Calculated properties

Compound; Symmetry; System; Theory; Remark; Result; observed
monoclinic Ge2SeTe; P21/m; freestanding sheet, 1L nanosheet; HSE06@PBE; -; electron affinity 3.15 eV; -
orthorhombic Co3Pd; Pmm2; In at the Pd position, 1 out of 8; PET-OMat-S (machine-learned potential); -; substitution energy 0.56 eV; -
monoclinic CoFe; P21/m; neutral Fe vacancy, 32-site supercell, μ_Fe at the Fe-rich limit; DFT (r2SCAN); -; defect formation energy 2.15 eV; -
rhombohedral Bi2Se3; R-3m; sheet, 1 layer; PBE+D3(BJ); -; electron affinity 4.99 eV; -
tetragonal HfZr2N3; I4/mmm; (110) slab, slab thickness = 9.1 Å; DFT (PBEsol); -; surface energy 1.68 J/m2; -
SnO2; -; (110) film, about 7 Å thick; TPSS; -; electron affinity 5.16 eV; -
orthorhombic PtNiSi2; Pmc21; (010) slab, slab thickness = 11.7 Å; DFT (PBE); -; work function 4.70 eV; -
ScGaAlN3; I4mm; under -2% of biaxial strain in the (001) plane; hybrid DFT (HSE06); -; "calculated widest gap near the Fermi level 1.892 eV; calculated gap between filled and empty levels 1.892 eV"; -
orthorhombic WIr3O8; Immm; Bi at the Ir position (site 1 of 2), 1 out of 6; BLYP; -; substitution energy 0.38 eV; -
hexagonal WS2; P63/mmc; freestanding sheet, 2 layers thick; rVV10; -; ionization energy 5.47 eV; WS2 (R3m): ionisation energy = 5.74 eV (film, 1 layer)
tetragonal HfThSi2O8; I-4m2; (100) slab, slab thickness = 10.3 Å; DFT (PBEsol); -; surface energy 0.80 J/m2; -
AlBAsSb; R3m; -; DFT (PBE); without LO-TO splitting; top optical phonon 536 cm-1; -
Bi2Sb2Se3Te3; P1; neutral Se vacancy (next to 2 Bi and 4 Sb), 30-atom cell, from the pure elements; SevenNet-0+D3(BJ) (machine-learned potential); -; defect formation energy 1.43 eV; -
hexagonal LaYRu6B4; P6/mmm; -; MACE-MPA-0 (machine-learned potential); -; volume 13.7 Å³/atom; -
Bi2Sb2SeTe5; Pm; -; r²SCAN+D4; -; calculated smallest direct gap 0.527 eV; -
HP3-SiS2; -; neutral antisite S on the Si sublattice, 24 atoms per supercell; PW91; -; "calculated widest gap near the Fermi level 0.998 eV; calculated gap between filled and empty levels 0.998 eV"; -
orthorhombic Co3NiSi8; Pmmm; -; DFT (PBE); -; density of states within about 0.4 eV of the Fermi level 0.253 states/eV per atom; -
monoclinic InGa5P6; Cm; -; MACE-MPA-0 (machine-learned potential); -; bulk modulus 78 GPa; -
sillimanite (Al2SiO5); -; neutral Al vacancy (4-fold site), relative to the pure elements, supercell of 32 atoms; AM05; doubtful: it includes the strain energy of another functional's geometry; defect formation energy 12.61 eV; -
rhombohedral In2GaAl2As5; R3m; -; MACE-MPA-0 (machine-learned potential); -; elastic constant C44 22.03 GPa; -
tetragonal Cd; I4/mmm; (001) slab, slab thickness = 10.1 Å; DFT (PBEsol); -; work function 3.96 eV; Cd (P63/mmc): work function = 4 eV (photoelectric)
orthorhombic Ti3CoPd2Ge3; Amm2; -; DFT (PBE); -; "density of states within about 0.2 eV of the Fermi level 0.780 states/eV per atom; shear modulus (Hill average) 65.13 GPa; Young's modulus (Hill average) 171.3 GPa"; -
monoclinic SiGe; C2/m; (001) slab, hydrogen-terminated film, 10.2 Å thick; DFT (PBE); -; ionization energy 4.81 eV; -
Ga4AlP5; Imm2; (100) surface, 3.9 Å film; DFT (PBE); -; ionization energy 5.69 eV; -